According to PET-OMat-S (machine-learned potential), SrBiSeS in R3m (remark: without LO-TO splitting) has a maximum zone-center phonon frequency (no LO-TO splitting) of 190 cm⁻¹.
At the r2SCAN+rVV10 level, PtTeSe4 in C2/m shows a lowest ω_opt(Γ) (< 0 if imaginary) of 71.95 cm⁻¹.
According to HSE06, Co2Pt3Ni2 in I4mm (+2.4% uniaxial strain along [110]) has a mean density of states in a window of roughly ±0.2 eV centred on EF of 0.365 states/eV per atom, a spin polarisation near the Fermi level of -30.37 %, a largest local magnetic moment (spin contribution) of 2.466 μ_B, a strain energy of -6.637 meV per atom and a uniaxial stress σ (positive in tension) of 1.962 GPa.
According to RS-DDH, C2H9N4O4As in Cc (on the lattice of C2H9N4O4P) has a calculated lowest direct bandgap of 8.298 eV.
According to r2SCAN, BaCuZn2 in Cmcm (-0.75% uniaxial strain along [100]) has a volume of 22.7 A^3/atom.
According to OFR2, La2Ir3RhGe4 in P-4m2 (at 5 GPa) has a calculated energy gap of 0.00 eV.
At the SevenNet-l3i5 (machine-learned potential) level, LuIrAl in P-62m (remark: doubtful: it relaxed to a cell whose proportions differ from the given one's by over 8%) shows a lowest ω_opt(Γ) (< 0 if imaginary) of 61.57 cm⁻¹.
According to PBEsol, Hf3AgCu2Zn3 in P-62m has a volume of 16.0 A^3/atom.
According to PBEsol, SbGa3P2As2 in R3m has a volume of 23.4 A^3/atom.
According to HSE06, Zr2TiV6Mn3 in Immm (+1% uniaxial strain along [001]) has a calculated energy gap of 0.00 eV.
According to HSE06+D3(BJ), HfZrTaS6 in P3m1 (remark: doubtful: it includes the strain energy of another functional's geometry) has an E_f of -1.59 eV/atom.
At the WC level, Ag2Cu2O3 in I41/amd (remark: doubtful) shows a mean density of states in a window of roughly ±0.4 eV centred on EF of 0.450 states/eV per atom and a largest local magnetic moment (spin contribution) of 0.000 μ_B.
As measured, unstrained CaGa4O7 (C2/c) has a volume of 13.36 Å³/atom (diffraction). According to r2SCAN, CaGa4O7 in C2/c (+1.6% uniaxial strain along [100]) has a volume of 13.7 A^3/atom.
When In2O3 (R-3c) at ambient pressure is measured, the volume is 12.61 Å³/atom (diffraction). According to PBEsol, In2O3 (indium oxide) in C2/m (at 8 GPa) has a volume of 11.8 A^3/atom.
According to r2SCAN, Sc4Bi2PSe in P4/mmm has an elastic constant C33 of 172.9 GPa, an elastic constant C44 of 35.27 GPa, a νH of 0.243, a polycrystalline longitudinal sound velocity of 4.724 km/s, a polycrystalline shear wave velocity of 2.753 km/s and a Debye temperature from elastic constants of 317.4 K.
At the mBEEF level, Y6AsP4Bi in C2/m (+1.6% uniaxial strain along [001], other dimensions held) shows a calculated energy gap of 0.00 eV.